DFT results

Compound & Space group & System & Method & Remark & Result & measured \\
\hline
AuSbS & C2/m, no. 12 & - & DFT (r2SCAN) & - & density 8.125 g/cm³; mean distance to the nearest neighbour 2.551 Å; lattice constant a 11.65 Å; lattice constant b 3.867 Å; lattice constant c 6.546 Å; β of the conventional cell 103.5 ° & - \\
Mn₃FePd₄ & P2/m, no. 10 & - & PET-OMat-S (machine-learned potential) & - & lowest optical phonon at the zone centre (negative if imaginary) 39.54 cm⁻¹ & - \\
In₃Al₄As₄P₃ & R3m, no. 160 & - & DFT (PBEsol) & - & formation energy -0.3 eV per atom & - \\
BeMn₃Te₄ & P4̄m2, no. 115 & - & EV93 & not the ground state & net magnetic moment 1.9 μB per atom & - \\
NbCoNiAl & F4̄3m, no. 216 & - & DFT (PBEsol) & - & bulk modulus 204 GPa & - \\
WMn₂In & P4/mmm, no. 123 & - & PBEsol+SOC & - & calculated band gap 0.0 eV & - \\
PbSn2ZnTe4 & P4mm & at 8 GPa & hybrid DFT (HSE06) & - & calculated band gap 0.0 eV & - \\
KRb₅Ag₂Br₄ & C2/m, no. 12 & - & r2SCAN+SOC & - & mean electron effective mass 0.69 electron masses & - \\
W₂Ru₄IrPt & C2, no. 5 & atomic ordering with C2 symmetry & SG4 & doubtful: it includes the strain energy of another functional's geometry & energy relative to the Amm2 order -2.363 meV/atom & - \\
D022 VAl₃ & - & - & r2SCAN+rVV10 & - & calculated band gap 0.0 eV & - \\
Ta₂NbGe₃C₆ & P3m1, no. 156 & - & MACE-MPA-0 (machine-learned potential) & - & bulk modulus 188 GPa & - \\
NiAgSn₆ & P3̄, no. 147 & - & DFT (PBEsol) & - & formation energy 0.0 eV per atom & - \\
In₆P₄SbAs & C222, no. 21 & - & PET-OMAD-S (machine-learned potential) & - & volume 27 Å³ per atom & - \\
CaIn₂S₄ & R3m, no. 160 & - & DFT-LDA & - & volume 25 Å³ per atom & CaIn2S4 (Fd-3m): volume = 22.33 Å³/atom (diffraction) \\
K₂AgAuO₂ & C2/m, no. 12 & - & DFT (r2SCAN) & - & mean electron effective mass 1.03 electron masses & - \\
Sn₃Pb₃Se₅Te & P3m1, no. 156 & - & DFT (r2SCAN) & - & lattice constant a 4.354 Å; lattice constant c 21.34 Å; density 7.111 g/cm³; mean distance to the nearest neighbour 3.048 Å & - \\
TiSn₂NbSe₈ & P3m1, no. 156 & - & DFT-LDA & - & volume 23 Å³ per atom & - \\
K2SF2Cl4 & I4/mmm & on the lattice of K2SeF2Cl4 & hybrid DFT (HSE06) & - & calculated band gap 2.9 eV & - \\
LiLa2FeO6 & R-3 & +1.5% uniaxial strain along [0001], other dimensions held & DFT (PBEsol) & not the ground state & largest spin moment on one atom 2.292 μB; energy relative to the unstrained cell 1.730 meV/atom; uniaxial stress, positive in tension 3.726 GPa & - \\
CdBi₂S₄ & R3̄m, no. 166 & - & LDA (VWN) & - & calculated smallest direct gap 0.774 eV & - \\
CaMnSb₂ & P4/nmm, no. 129 & +1.5% isotropic strain within the (001) plane & DFT (PBEsol) & - & largest spin moment on one atom 3.465 μB; energy relative to the unstrained cell 3.689 meV/atom; mean in-plane stress, positive in tension 1.616 GPa & - \\
LaCuAuSn2 & I-4m2 & on the lattice of LaCuAuGe2 & hybrid DFT (HSE06) & - & density of states within about 0.2 eV of the Fermi level 0.196 states/eV per atom & - \\
MoNi₇ & P6̄m2, no. 187 & - & DFT-LDA & - & density of states within about 0.2 eV of the Fermi level 1.090 states/eV per atom & - \\
ordered Cd₀.₅Hg₀.₅S & Pna2₁, no. 33 & -0.75% isotropic strain within the (001) plane & hybrid DFT (HSE06) & - & mean electron effective mass 0.12 electron masses & - \\
V₂MoS₄Se₂ & P6̄m2, no. 187 & keeping the W₂MoS₄Se₂ lattice & r2SCAN+rVV10 & - & largest spin moment on one atom 1.040 μB & - \\
TaSSe & - & atomically thin sheet, uniaxial ε = +3% along the shortest lattice translation & DFT-LDA & doubtful & work function 5.9 eV & - \\
InYS₂ & Cmme, no. 67 & - & hybrid DFT (HSE06) & - & calculated band gap 0.0 eV & - \\
CaRuCuSi2 & I-4m2 & -1.5% biaxial strain in the (001) plane & OFR2 & - & calculated band gap 0.0 eV & - \\
Pt₂PN₃ & P2₁, no. 4 & - & PET-MAD-S 1.6 (machine-learned potential) & - & formation energy 0.1 eV per atom & - \\
InB₆As₇ & R3, no. 146 & - & DFT (r2SCAN) & - & volume 15 Å³ per atom & - \\
CaNi2As2 & P4/nmm & - & DFT (r2SCAN) & - & density 6.290 g/cm³; mean distance to the nearest neighbour 2.523 Å; lattice constant a 4.131 Å; lattice constant c 9.507 Å; mean distance from the Ni site to its first shell of neighbours 2.385 Å & - \\
HfSi5N8 & F-43m & - & SevenNet-0+D3(BJ) (machine-learned potential) & - & bulk modulus 318 GPa & - \\